Calculated properties

Within r2SCAN meta-GGA, KClO4 (P21/m) is found to have a computed bandgap energy of 6.70 eV. In experiments on KClO4 (Pnma), the band gap is 6.0 eV (approximate value).
Within HSE06 hybrid DFT, LiNdTiO4 (P4/nmm, #129) (remark: 4f levels left out) is found to have a computed bandgap energy of 4.11 eV.
LiZnIn3P4 (P-4m2, #115) was studied in HSE06 hybrid DFT, where its computed bandgap energy equals 1.48 eV.
LiBaTaSe4 (I-4) was studied in DD-r2SCANH with spin-orbit coupling, where its computed bandgap energy equals 2.93 eV.
Within HSE06 with spin-orbit coupling, Ba3Si2B6O16 (P-1, #2) is found to have a computed bandgap energy of 7.37 eV.
LiMgF3 (R-3c) was studied in r2SCAN0, where its computed bandgap energy equals 11.24 eV.
Within r2SCAN+U, CoGeO3 (P-31c) is found to have a computed bandgap energy of 3.08 eV.
Within HSE06 hybrid DFT, Lu2ThO4F2 (P-3m1) is found to have a computed bandgap energy of 6.58 eV.
orthorhombic lanthanum gallate (Pnma, #62) was studied in r2SCAN meta-GGA, where its computed bandgap energy equals 4.38 eV. Measurements on LaGaO3 (Pnma) find a band gap of 4.4 eV (orthorhombic perovskite).
Within GGA-PBE, RaThCl6 (Fdd2, #43) is found to have a computed bandgap energy of 4.80 eV.
Within r2SCAN+U, RbFe(SeO4)2 (P-3, #147) is found to have a computed bandgap energy of 2.85 eV.
In3GaS4 (P-6m2, #187) was studied in DD-r2SCANH with spin-orbit coupling, where its computed bandgap energy equals 2.27 eV.
Within r2SCAN meta-GGA, ScCdIn2 (P4/mmm) is found to have a computed bandgap energy of 0.00 eV.
K4PtAu2 (I-42d) was studied in HSE06 hybrid DFT, where its computed bandgap energy equals 2.05 eV.
α-vanadium(IV) oxide sulfate was studied in r2SCAN+U+rVV10, where its computed bandgap energy equals 1.77 eV.
Ni3B4As4 (P-43m, #215) was studied in GGA-PBE, where its computed bandgap energy equals 0.00 eV.
BiO2 (C2/c) was studied in HSE06 hybrid DFT, where its computed bandgap energy equals 1.70 eV. In the lab, it shows an optical gap of 2.0 eV (monoclinic, powder, UV-Vis diffuse reflectance).
Within r2SCAN meta-GGA, BaBeTiO4 (P63, #173) is found to have a computed bandgap energy of 4.84 eV.
Within GGA-PBE, LaTiTaO6 (P-31c, #163) is found to have a computed bandgap energy of 3.51 eV.
CsKHgTe2 (I-4m2) was studied in HSE06 hybrid DFT, where its computed bandgap energy equals 0.59 eV.
Li2MnBi2 (Ibam) was studied in r2SCAN meta-GGA, where its computed bandgap energy equals 0.00 eV.
Within HSE06 hybrid DFT, Cs2HgGe4 (Pmmn) is found to have a computed bandgap energy of 0.99 eV.
SrBe2N2 (I4/mcm, #140) was studied in HSE06 hybrid DFT, where its computed bandgap energy equals 3.14 eV.
Within r2SCAN meta-GGA, Cs2CoSiO5 (Aem2, #39) is found to have a computed bandgap energy of 1.33 eV.
Within GGA-PBE, CsTaN2 (Pnma, #62) is found to have a computed bandgap energy of 2.10 eV. Experimentally, CsTaN2 (Fd-3m) has a band gap of 2.2 eV (powder, diffuse reflectance).
CaPdGa (Pnma) was studied in r2SCAN meta-GGA, where its computed bandgap energy equals 0.00 eV.
Within DD-r2SCANH with spin-orbit coupling, BaCu2ThTe4 (C2/m, #12) is found to have a computed bandgap energy of 1.04 eV.
perovskite lutetium chromite was studied in HSE06 hybrid DFT, where its computed bandgap energy equals 4.47 eV.
Within r2SCAN+U, Mn2OsVO6 (P1, #1) is found to have a computed bandgap energy of 0.52 eV.
Zr3Pt4Si4 (Immm, #71) was studied in GGA-PBE, where its computed bandgap energy equals 0.00 eV.
LiPrTiO4 (P4/nmm, #129) was studied in HSE06 hybrid DFT (remark: 4f levels left out), where its computed bandgap energy equals 4.07 eV.
Within HSEsol, BaAg2S2 (P-3m1) is found to have a computed bandgap energy of 1.90 eV.